DFT results

L12 Fe3Pt [Pm-3m], spins parallel
functional: WC
average DOS within approximately ±0.2 eV of the Fermi level: 1.105 states/eV per atom
mean Fermi velocity ⟨v_F⟩: 3.187 10⁵ m/s
spin polarization around the Fermi energy: -47.82 %
largest on-site spin moment: 2.653 μ_B
experiment: Fe3Pt (Pm-3m): ordered moment 2.7 μB (for Fe)

Fe2PtNi5 [Cmmm], +1.5% biaxial strain in the (001) plane
functional: WC
average DOS within approximately ±0.2 eV of the Fermi level: 0.736 states/eV per atom
spin polarization around the Fermi energy: -58.05 %
largest on-site spin moment: 2.913 μ_B

Pb6Si3C [I-4m2]
functional: PBEsol
remark: doubtful
average DOS within approximately ±0.2 eV of the Fermi level: 0.455 states/eV per atom

In5CN4 [I4/m], +2.25% biaxial strain in the (110) plane
functional: GAM
average DOS within approximately ±0.2 eV of the Fermi level: 0.521 states/eV per atom

TiMoNiSi3 [Amm2]
functional: r²SCAN
average DOS within approximately ±0.2 eV of the Fermi level: 0.648 states/eV per atom

Cd2SnSe3 [P-3m1]
functional: WC
average DOS within approximately ±0.2 eV of the Fermi level: 0.121 states/eV per atom

Au7Ni3 [C2/m]
functional: N12
average DOS within approximately ±0.2 eV of the Fermi level: 0.692 states/eV per atom

MgYCu2 [P6_3/mmc], at 5 GPa
functional: PBEsol
average DOS within approximately ±0.2 eV of the Fermi level: 0.726 states/eV per atom

NiCu5Sn2 [Pmm2], on the lattice of AgCu5Sn2
functional: PBEsol
average DOS within approximately ±0.2 eV of the Fermi level: 0.381 states/eV per atom

RbKIn2P2O [I4mm]
functional: r²SCAN
average DOS within approximately ±0.2 eV of the Fermi level: 0.364 states/eV per atom

RuAg2Cu3 [P3m1]
functional: r²SCAN
average DOS within approximately ±0.2 eV of the Fermi level: 0.458 states/eV per atom
largest on-site spin moment: 1.115 μ_B

PtCu3 [Pm-3m], -1% biaxial strain in the (110) plane
functional: r²SCAN
average DOS within approximately ±0.2 eV of the Fermi level: 0.422 states/eV per atom
energy difference ΔE with respect to the unstrained lattice: 2.174 meV per atom
direction-averaged in-plane stress σ_ip (positive for tension): -2.893 GPa